Simulation summary

Compound, Space group, System, Theory, Remark, Result, experiment
YMoB4, Pbam, (211) surface, r2SCAN meta-GGA, -, WF 4.01 eV, -
In1 Ni2 Tb2, Cmmm, -, anisotropic Eliashberg theory in r2SCAN, -, "anisotropic Eliashberg Tc (r2SCAN, with any spin-orbit correction) 0.0 K", -
orthorhombic strontium hydride, -, -, r2SCAN meta-GGA, -, "aa component of the lattice thermal conductivity tensor at room temperature (BTE with r2SCAN force constants) 8.36 W/(m K); b-axis lattice thermal conductivity at room temperature from the Boltzmann transport equation with r2SCAN 9.52 W/(m K); lattice contribution to the c-axis thermal conductivity at room temperature from Boltzmann transport theory at the r2SCAN level 8.35 W/(m K); mean free path above which phonons carry half of the heat at room temperature (Boltzmann transport, r²SCAN) 25.2 nm; isotope-pure κph at room temperature, averaged over directions (BTE, r2SCAN) 8.87 W/(m K); four-phonon contribution to the total scattering rate of heat-carrying phonons at room temperature (BTE, r2SCAN) 8.0 %", -
Al3 Ga2 Ta2 Zn1, P-4m2, -, r2SCAN meta-GGA, -, G-modulus 104 GPa; modulus of elasticity 251 GPa, -
Al1 Ca1 O6 Si1 Y1, Pc, -, r2SCAN meta-GGA, -, net spin moment 0.00 μB/atom, -
indium bismuthide (InBi), Fm-3m, (111) slab, r2SCAN+rVV10, -, WF 4.37 eV, -
V1 W3, Immm, -, r2SCAN meta-GGA, -, net spin moment 0.00 μB/atom, -
HfS2I2, C2/m, -, r2SCAN+D4, -, cell volume per atom 31.8 Å3/atom, -
Sc2MoO6, P321, -, r2SCAN meta-GGA, -, εs 38.8, -
Cr1 Ge1 O5 Y1, Pbam, -, r2SCAN+U, -, bulk modulus K 186 GPa, -
Cu1 In1 Se4 Zn2, I-42m, -, HSE06+D3, -, theoretical bandgap energy 1.59 eV, -
Ge2 Mo3 Nb3, R32, spin-orbit: if heavy, r2SCAN meta-GGA, -, "phonon contribution to the resistivity at room temperature along the best-conducting axis 48.73 μΩ·cm; ratio of the resistivity along the least conductive direction to that along the most conductive 1.05; r2SCAN Ziman electron-phonon resistivity at 77 K, SOC-corrected where applicable 5.86 μΩ·cm; temperature coefficient of the phonon-limited resistivity at room temperature (r2SCAN, with any spin-orbit correction) 0.378 % per K; Drude relaxation time at room temperature (r2SCAN, with any spin-orbit correction) 9.8 fs; plasma frequency (r2SCAN, with any SOC correction) 3.15 eV", -
zincblende beryllium oxide, -, -, HSE06 hybrid DFT, -, theoretical lowest direct bandgap 9.52 eV, "BeO (wurtzite, P63mc): band gap 10.6 eV"
Gd1 K1 Na1 Nb1 O5, P4/nmm, -, r2SCAN meta-GGA, -, ΔHf -2.90 eV per atom, -
Ca3 Ga3 O12 Sn2, Ia-3d, -, r2SCAN meta-GGA, the magnetic order is undecided, net spin moment 0.05 μB/atom, -
AsSe2, C2, -, r2SCANh, -, high-frequency dielectric constant ε∞ 7.02; min. optical phonon freq. (Γ point) 19 cm^-1; highest Γ-point phonon frequency including LO–TO splitting 290 cm^-1, -